First-principles data

According to DFT-PBEsol, ordered LaCl1.5Br1.5 in P-6 has a Hill shear modulus of 17.84 GPa, a VRH Young's modulus of 45.60 GPa, an elastic stiffness constant C11 of 48.30 GPa, an elastic stiffness constant C12 of 18.20 GPa and an elastic stiffness constant C13 of 29.93 GPa.
At the PET-OMat-S (machine-learned potential) level, Y5InN6 in C2/m shows a Hill shear modulus of 98.44 GPa and a VRH Young's modulus of 242.2 GPa.
According to MACE-MPA-0 (machine-learned potential), Co2PdSi6 in Immm has a Hill shear modulus of 39.41 GPa and a VRH Young's modulus of 109.5 GPa.
According to PET-MAD-S 1.6 (machine-learned potential), CdZnPF in P-6m2 has a Hill shear modulus of 29.04 GPa, a VRH Young's modulus of 77.07 GPa, an elastic stiffness constant C11 of 115.1 GPa, an elastic stiffness constant C12 of 63.95 GPa, an elastic stiffness constant C13 of 38.63 GPa and an elastic stiffness constant C33 of 155.5 GPa.
At the PET-OMat-S (machine-learned potential) level, PdHgPb4 in I422 shows a Hill shear modulus of 12.31 GPa, a VRH Young's modulus of 33.97 GPa, an elastic stiffness constant C11 of 71.80 GPa, an elastic stiffness constant C12 of 48.29 GPa, an elastic stiffness constant C13 of 22.96 GPa and an elastic stiffness constant C33 of 90.17 GPa.
At the SevenNet-l3i5 (machine-learned potential) level, Ba2SrTi3O9 in Cm shows a Hill shear modulus of 39.12 GPa, a VRH Young's modulus of 103.7 GPa, a Poisson's ratio (Hill) of 0.325, a v_L (polycrystal) of 5.254 km/s, a transverse sound velocity v_t of the polycrystalline aggregate of 2.674 km/s and a Θ_D (elastic) of 378.0 K.
At the PET-OMat-S (machine-learned potential) level, IrCo2Ni in P3m1 shows a Hill shear modulus of 104.0 GPa, a VRH Young's modulus of 269.0 GPa, an elastic stiffness constant C11 of 386.9 GPa, an elastic stiffness constant C12 of 153.8 GPa, an elastic stiffness constant C13 of 127.7 GPa and an elastic stiffness constant C33 of 368.4 GPa.
According to EAM (force field), TiNi3 in Pm-3m (on the lattice of FeNi3) has a Hill shear modulus of 99.79 GPa, a VRH Young's modulus of 263.9 GPa, an elastic stiffness constant C11 of 320.3 GPa, an elastic stiffness constant C12 of 210.8 GPa, an elastic stiffness constant C44 of 149.0 GPa and a Poisson's ratio (Hill) of 0.322.
At the PET-OMat-S+D3(BJ) (machine-learned potential) level, SiSSe in P3m1 shows a Hill shear modulus of 25.52 GPa, a VRH Young's modulus of 65.55 GPa, an elastic stiffness constant C11 of 158.9 GPa, an elastic stiffness constant C12 of 42.27 GPa, an elastic stiffness constant C13 of 24.32 GPa and an elastic stiffness constant C33 of 45.19 GPa.
At the DFT-PBEsol level, PbSi2C3 in P3m1 shows a Hill shear modulus of 115.9 GPa, a VRH Young's modulus of 282.8 GPa, an elastic stiffness constant C11 of 341.4 GPa, an elastic stiffness constant C12 of 85.52 GPa and an elastic stiffness constant C13 of 63.59 GPa.
At the DFT-PBEsol level, Sr6SiN2S in P4/mmm shows a Hill shear modulus of 33.33 GPa, a VRH Young's modulus of 81.66 GPa, an elastic stiffness constant C11 of 105.8 GPa, an elastic stiffness constant C12 of 20.67 GPa and an elastic stiffness constant C13 of 20.89 GPa.
According to PET-OMat-S (machine-learned potential), Hf2Zr2NbN5 in R-3m has a Hill shear modulus of 131.2 GPa, a VRH Young's modulus of 334.7 GPa, an elastic stiffness constant C11 of 410.6 GPa, an elastic stiffness constant C12 of 152.8 GPa, an elastic stiffness constant C13 of 183.6 GPa and an elastic stiffness constant C33 of 374.4 GPa.
According to PET-MAD-S 1.6 (machine-learned potential), GaAlBN3 in P3m1 has a Hill shear modulus of 101.5 GPa, a VRH Young's modulus of 265.4 GPa, an elastic stiffness constant C11 of 342.0 GPa, an elastic stiffness constant C12 of 194.0 GPa, an elastic stiffness constant C13 of 108.6 GPa and an elastic stiffness constant C33 of 587.5 GPa.
According to PET-OMat-S (machine-learned potential), ordered Sn0.25Si0.75 in P-4m2 has a Hill shear modulus of 42.34 GPa, a VRH Young's modulus of 105.5 GPa, an elastic stiffness constant C11 of 132.2 GPa, an elastic stiffness constant C12 of 28.27 GPa, an elastic stiffness constant C13 of 48.72 GPa and an elastic stiffness constant C33 of 108.4 GPa.
At the rev-vdW-DF2 level, ordered W0.5Mo0.5Te2 in P-6m2 shows a Hill shear modulus of 32.10 GPa, a VRH Young's modulus of 76.06 GPa, an elastic stiffness constant C11 of 129.8 GPa, an elastic stiffness constant C12 of 28.40 GPa and an elastic stiffness constant C13 of 11.83 GPa.
According to SevenNet-l3i5 (machine-learned potential), Sr2HfNbO6 in P4/mmm has a Hill shear modulus of 72.81 GPa, a VRH Young's modulus of 190.5 GPa, an elastic stiffness constant C11 of 329.4 GPa, an elastic stiffness constant C12 of 88.98 GPa, an elastic stiffness constant C13 of 87.72 GPa and an elastic stiffness constant C33 of 302.0 GPa.
According to SevenNet-l3i5 (machine-learned potential), CoVAsO6 in Cc has a Hill shear modulus of 25.22 GPa and a VRH Young's modulus of 65.02 GPa.
At the DFT-PBEsol level, ordered In0.5Ga0.5N in P-4m2 shows a Hill shear modulus of 73.88 GPa, a VRH Young's modulus of 191.8 GPa, an elastic stiffness constant C11 of 282.2 GPa, an elastic stiffness constant C12 of 60.49 GPa and an elastic stiffness constant C13 of 130.1 GPa.
At the EAM (force field) level, Cu shows a Hill shear modulus of 47.95 GPa, a VRH Young's modulus of 128.9 GPa, an elastic stiffness constant C11 of 170.0 GPa, an elastic stiffness constant C12 of 121.8 GPa, an elastic stiffness constant C44 of 75.79 GPa and a Poisson's ratio (Hill) of 0.344. In experiments on it, the shear modulus is 48.3 GPa (fcc), the Young's modulus is 117 GPa (fcc), the C11 is 176.2 GPa (fcc), the C12 is 121 GPa (fcc, single crystal), the C44 is 75.3 GPa (fcc) and the Poisson's ratio is 0.35 (fcc, 293 K).
At the MACE-MPA-0 (machine-learned potential) level, BiRuO3 in R3m shows a Hill shear modulus of 42.71 GPa, a VRH Young's modulus of 114.3 GPa, an elastic stiffness constant C11 of 179.8 GPa, an elastic stiffness constant C12 of 97.81 GPa, an elastic stiffness constant C13 of 85.42 GPa and an elastic stiffness constant C33 of 163.1 GPa.
At the MACE-MPA-0 (machine-learned potential) level, hcp Ru in P63/mmc (at 4 GPa) shows a Hill shear modulus of 222.6 GPa, a VRH Young's modulus of 558.2 GPa, an elastic stiffness constant C11 of 706.3 GPa, an elastic stiffness constant C12 of 214.2 GPa, an elastic stiffness constant C13 of 216.7 GPa and an elastic stiffness constant C33 of 692.1 GPa. Measurements on Ru (P63/mmc) at ambient pressure find a Young's modulus of 414 GPa (annealed). Measurements on Ru (hcp, P63/mmc) at ambient pressure find a shear modulus of 173 GPa, a C13 of 168.2 GPa and a C33 of 624.2 GPa (single crystal, 298 K). Measurements on Ru (hexagonal, P63/mmc) at ambient pressure find a C11 of 576.3 GPa (single crystal, 293 K, ultrasonic) and a C12 of 188 GPa (single crystal, 298 K).
At the PET-OMat-S (machine-learned potential) level, InBP2 in P-4m2 shows a Hill shear modulus of 47.18 GPa, a VRH Young's modulus of 121.0 GPa, an elastic stiffness constant C11 of 150.5 GPa, an elastic stiffness constant C12 of 48.38 GPa, an elastic stiffness constant C13 of 66.68 GPa and an elastic stiffness constant C33 of 173.2 GPa.
According to rigid-ion Morse (force field), MgO in Pm-3n has a Hill shear modulus of 20.28 GPa, a VRH Young's modulus of 56.75 GPa and a relative energy (rocksalt phase = 0) of 260.7 meV per atom. Experimentally, MgO (Fm-3m) has a shear modulus of 130.8 GPa and a Young's modulus of 310 GPa (at room temperature, on a single crystal).
At the SevenNet-0 (machine-learned potential) level, B2 IrGa (on the lattice of IrAl) shows a Hill shear modulus of 28.18 GPa, a VRH Young's modulus of 81.49 GPa, an elastic stiffness constant C11 of 272.7 GPa, an elastic stiffness constant C12 of 241.7 GPa, an elastic stiffness constant C44 of 42.00 GPa and a Poisson's ratio (Hill) of 0.446.
At the PET-MAD-S 1.6 (machine-learned potential) level, Hf4NbN5 in I4/mmm shows a Hill shear modulus of 105.5 GPa, a VRH Young's modulus of 274.8 GPa, an elastic stiffness constant C11 of 396.4 GPa, an elastic stiffness constant C12 of 213.9 GPa, an elastic stiffness constant C13 of 97.69 GPa and an elastic stiffness constant C33 of 473.7 GPa.
According to PET-OMat-S+D3(BJ) (machine-learned potential), CaCdCl4 in C2/m has a Hill shear modulus of 9.19 GPa and a VRH Young's modulus of 23.71 GPa.
According to PET-MAD-S 1.6 (machine-learned potential), HfGe2SiO8 in Cmm2 has a Hill shear modulus of 145.6 GPa and a VRH Young's modulus of 364.9 GPa.
According to MACE-MPA-0 (machine-learned potential), ordered Hf0.5Zr0.5GeS4 in P2 has a Hill shear modulus of 9.39 GPa, a VRH Young's modulus of 24.15 GPa, a Poisson's ratio (Hill) of 0.285, a v_L (polycrystal) of 3.077 km/s, a transverse sound velocity v_t of the polycrystalline aggregate of 1.687 km/s and a Θ_D (elastic) of 184.1 K.
At the MACE-MPA-0 (machine-learned potential) level, RuCoVSi6 in I4mm shows a Hill shear modulus of 63.79 GPa, a VRH Young's modulus of 167.4 GPa, an elastic stiffness constant C11 of 173.4 GPa, an elastic stiffness constant C12 of 122.9 GPa, an elastic stiffness constant C13 of 129.3 GPa and an elastic stiffness constant C33 of 253.9 GPa.
At the GFN1-xTB (tight binding) level, In5BN6 in P31m shows a Hill shear modulus of 41.22 GPa, a VRH Young's modulus of 108.6 GPa, an elastic stiffness constant C11 of 161.4 GPa, an elastic stiffness constant C12 of 73.95 GPa, an elastic stiffness constant C13 of 62.77 GPa and an elastic stiffness constant C33 of 168.4 GPa.
According to PET-OMAD-S (machine-learned potential), W2SeO9 in Cmmm has a Hill shear modulus of 113.6 GPa and a VRH Young's modulus of 276.5 GPa.
At the SevenNet-l3i5 (machine-learned potential) level, ordered In0.5GaAl0.5S3 in R3 shows a Hill shear modulus of 15.97 GPa, a VRH Young's modulus of 44.69 GPa, an elastic stiffness constant C11 of 129.8 GPa, an elastic stiffness constant C12 of 75.81 GPa, an elastic stiffness constant C13 of 38.95 GPa and an elastic stiffness constant C33 of 110.5 GPa.